| formula | space group | case | method | result | observed |
|---|---|---|---|---|---|
| B2 CoAl | Pm-3m | - | DFT-PBE | density of electronic states g(E) within roughly 0.2 eV on either side of the Fermi level 0.435 states/eV per atom; ⟨vF⟩ 2.807 10⁵ m/s | - |
| W2MoGe3Si3 | I4mm | (001) biaxial strain, ε = -2% | DFT-r2SCAN | density of electronic states g(E) within roughly 0.2 eV on either side of the Fermi level 0.148 states/eV per atom; strain energy per atom 18.07 meV/atom; mean in-plane stress σ∥ (positive = tensile) -10.22 GPa | - |
| Fe7Co | Im-3m | (001) biaxial strain, ε = -1% | DFT-PBEsol | density of electronic states g(E) within roughly 0.2 eV on either side of the Fermi level 0.850 states/eV per atom; spin polarisation of the electronic states near the Fermi level 27.33 %; largest atomic spin magnetic moment 2.315 μ_B; strain energy per atom 2.360 meV/atom; mean in-plane stress σ∥ (positive = tensile) -3.283 GPa | - |
| Heusler TiRu2Al | Fm-3m | - | DFT-r2SCAN | density of electronic states g(E) within roughly 0.2 eV on either side of the Fermi level 0.833 states/eV per atom; ⟨vF⟩ 3.515 10⁵ m/s | - |
| Sr3Fe2O5 | Immm | (001) biaxial strain, ε = +1% | optB86b-vdW | density of electronic states g(E) within roughly 0.2 eV on either side of the Fermi level 0.521 states/eV per atom; spin polarisation of the electronic states near the Fermi level -71.41 %; largest atomic spin magnetic moment 2.294 μ_B | Sr3Fe2O5 (Immm): ordered moment = 2.76 μB (for Fe, at 1.4 K, by neutron diffraction, on a powder) |
| InCuSn2 | Pmma | - | DFT-PBE | density of electronic states g(E) within roughly 0.2 eV on either side of the Fermi level 0.406 states/eV per atom | - |
| Co3Pd | C2/m | - | WC | density of electronic states g(E) within roughly 0.2 eV on either side of the Fermi level 0.995 states/eV per atom; spin polarisation of the electronic states near the Fermi level -71.49 %; largest atomic spin magnetic moment 1.774 μ_B | - |
| SrCaCu2O4 | I4/mmm | (001) biaxial strain, ε = -1% | PW91 | density of electronic states g(E) within roughly 0.2 eV on either side of the Fermi level 0.185 states/eV per atom; strain energy per atom 3.300 meV/atom; mean in-plane stress σ∥ (positive = tensile) -3.935 GPa | - |